First-principles data

Within AMSET without the carriers' screening of phonons (r2SCAN's bands fitted to HSE06's, with spin-orbit coupling), ScGa(BO3)2 (R-3) is found to have an electron mobility at 900 K (AMSET) of 0.0 cm²/(V s), a maximum n-type power factor at 900 K (AMSET) of 1.8 μW/(cm K²), an AMSET-predicted Seebeck coefficient α at 900 K for 10¹⁹ cm⁻³ electron doping of -622 μV K⁻¹, a peak n-type ZT at 900 K with an assumed lattice thermal conductivity of 0.16, an AMSET electron mobility along the second-best axis at 900 K of 0.0 cm²/(V s) and an electron POP scattering rate at 900 K (undoped crystal) of 1234.2 per ps.
Zr3Cu4Ga4 (No. 71) was studied in r²SCAN, where its heat of formation equals -0.48 eV/atom.
Within r2SCAN+rVV10, Dy3Cd8 (No. 166) is found to have a density of 9.13 g/cm^3, a ΔE vs. competing phases of 14 meV per atom and a N(EF) of 0.27 per eV per atom.
Within r2SCAN+rVV10, Y3CBi (Cmmm) is found to have a magnetic moment of 0.00 μB per atom.
TcIn (No. 129) was studied in r2SCAN+rVV10, where its heat of formation equals 0.06 eV/atom.
Within HSE, AgCd2AlS4 (Pmn21) is found to have a computed Eg (direct) of 2.65 eV.
Rb2MgGeTe4 (No. 121) was studied in HSE, where its computed band-gap energy equals 1.60 eV.
Li2O (Fm-3m) was studied in r2SCANh, where its heat of formation equals -1.99 eV/atom. Measurements on it find a formation enthalpy of -598 kJ/mol, or -2.066 eV/atom (298 K, Kubaschewski thermochemical tables).